Calculated properties

Formula  Symmetry  System  Functional  Remark  Result  experimental value
PdTeSe  P3m1  S substituting for Se, 1 in 9  PBE  -  cell parameter a 3.946 Å; lattice parameter c 4.996 Å; doped-site bond distance d_avg, averaged over the 3 nearest neighbours 2.501 Å; change in average atomic volume -0.662 %  -
Mg5ZnSe6  Cmmm, orthorhombic  point defect Br_Se (site 4 of 4), 8.33% Br  PBE  -  cell parameter a 5.490 Å; cell length b 16.63 Å; lattice parameter c 5.519 Å; doped-site bond distance d_avg, averaged over the 6 nearest neighbours 2.896 Å; change in average atomic volume 1.808 %  -
Li16Nb2N8O  R-3  S substituting for N (site 1 of 2), 1 in 8  PBE  -  cell parameter a 6.066 Å; lattice parameter c 26.63 Å; doped-site bond distance d_avg, averaged over the 8 nearest neighbours 2.367 Å; change in average atomic volume 7.939 %  -
HfSn3O8  C222, orthorhombic  -  r2SCAN  -  cell parameter a 5.637 Å; cell length b 10.39 Å; lattice parameter c 5.636 Å  -
wurtzite aluminium arsenide  -  point defect Zn_Al, 25% Zn  LDA  -  cell parameter a 3.937 Å; lattice parameter c 6.615 Å; doped-site bond distance d_avg, averaged over the 4 nearest neighbours 2.435 Å; change in average atomic volume -1.259 %  -
TaWMoP3  Cm, monoclinic  point defect C_P (next to 1 Mo, 3 Ta and 2 W), 5.56% C  PBEsol  -  cell parameter a 8.500 Å; cell length b 3.221 Å; lattice parameter c 6.455 Å; doped-site bond distance d_avg, averaged over the 6 nearest neighbours 2.349 Å; change in average atomic volume -1.464 %  -
ordered Ga0.5Al0.5N  Pmn21, orthorhombic  -  PBEsol  -  cell parameter a 3.146 Å; cell length b 5.447 Å; lattice parameter c 5.092 Å  -
In5GaN6  P3m1, trigonal  point defect Zn_In (site 2 of 5), 1 in 15  r2SCAN  -  cell parameter a 3.469 Å; lattice parameter c 16.96 Å; doped-site bond distance d_avg, averaged over the 4 nearest neighbours 2.041 Å; change in average atomic volume -1.430 %  -
thallous chloride  Fm-3m, cubic  -  PBE  -  cell parameter a 6.528 Å  TlCl (Fm-3m): a = 6.3 Å (film)
ordered In0.8Al0.2As  I-4m2, tetragonal  -  PBEsol  -  cell parameter a 4.251 Å; lattice parameter c 29.96 Å; ρ_calc 5.279 g cm⁻³; avg. NN distance rNN 2.587 Å; minimum interatomic distance 2.497 Å  -
spinel dimagnesium silicate  -  point defect Sn_Si, 1 in 8  PBE  -  cell parameter a 8.219 Å; doped-site bond distance d_avg, averaged over the 4 nearest neighbours 1.972 Å; change in average atomic volume 2.594 %  -
AlBN2  P3m1, trigonal  point defect Ge_Al, 1 in 9  PBE  -  cell parameter a 2.862 Å; lattice parameter c 4.758 Å; doped-site bond distance d_avg, averaged over the 4 nearest neighbours 1.937 Å; change in average atomic volume 1.045 %  -
Mg3S2Se  C2/m, monoclinic  point defect As_S, under +2% of biaxial strain in the (11-20) plane ({110} on the underlying cubic axes), 1 in 8  LDA  -  cell parameter a 6.523 Å; cell length b 3.658 Å; lattice parameter c 9.226 Å; doped-site bond distance d_avg, averaged over the 6 nearest neighbours 2.657 Å; change in average atomic volume 0.143 %  -
Ga7P4As2Sb  P1, triclinic  -  PBEsol  -  cell parameter a 3.957 Å; cell length b 6.844 Å; lattice parameter c 11.87 Å  -
ordered Mg0.5Zn0.5O  P-4m2, tetragonal  -  PBE  -  cell parameter a 3.284 Å; lattice parameter c 4.550 Å  -
trilithium bismuthide  P63/mmc, hexagonal  point defect Sb_Bi, 1 in 6  PBEsol  -  cell parameter a 4.745 Å; lattice parameter c 8.435 Å; doped-site bond distance d_avg, averaged over the 11 nearest neighbours 2.910 Å; change in average atomic volume -1.157 %  -
Hf3VSe8  -  As substituting for Se (next to 3 Hf) in a sheet, 12.5% As  PBEsol  -  cell parameter a 7.168 Å; geometric thickness (center to center of the outermost atoms) 3.318 Å; doped-site bond distance d_avg, averaged over the 3 nearest neighbours 2.651 Å  -
Pt2Ga3  P-3m1, trigonal  point defect Sn_Ga (11-fold site), 5.56% Sn  PBEsol  -  cell parameter a 4.261 Å; lattice parameter c 5.271 Å; doped-site bond distance d_avg, averaged over the 11 nearest neighbours 2.906 Å; change in average atomic volume 1.403 %  -
CrMo3C2N2  P-3m1, trigonal  -  PBEsol  doubtful  cell parameter a 2.823 Å; lattice parameter c 11.00 Å; ρ_calc 8.569 g cm⁻³; avg. NN distance rNN 2.120 Å; minimum interatomic distance 2.071 Å  -
ordered WS1.5Se0.5  P3m1, trigonal  point defect P_S (site 3 of 3), 1 in 12  PBE+D3(BJ)  -  cell parameter a 3.196 Å; lattice parameter c 12.11 Å; doped-site bond distance d_avg, averaged over the 3 nearest neighbours 2.425 Å; change in average atomic volume -0.808 %  -
metallic silver  Fm-3m, cubic  point defect Cu_Ag, 1 in 27  PBEsol  -  cell parameter a 4.038 Å; doped-site bond distance d_avg, averaged over the 12 nearest neighbours 2.824 Å; change in average atomic volume -1.061 %  -
HfSSe  P3m1, trigonal  point defect Sb_Hf, 1 in 9  PBE+D3(BJ)  -  cell parameter a 3.679 Å; lattice parameter c 5.920 Å; doped-site bond distance d_avg, averaged over the 6 nearest neighbours 2.683 Å; change in average atomic volume 1.101 %  -
titanium(IV) oxide  P3121, trigonal  point defect Nb_Ti, 1 in 9  PBEsol  -  cell parameter a 5.758 Å; lattice parameter c 6.318 Å; doped-site bond distance d_avg, averaged over the 4 nearest neighbours 1.851 Å; change in average atomic volume 2.069 %  -
ordered PbZr0.5Ti0.5O3  Pm, monoclinic  point defect P_O (next to 1 Zr), 1 in 18  PBE  -  cell parameter a 4.006 Å; cell length b 7.906 Å; lattice parameter c 4.897 Å; average distance from the dopant site to its nearest neighbor 2.648 Å; change in average atomic volume 8.075 %  -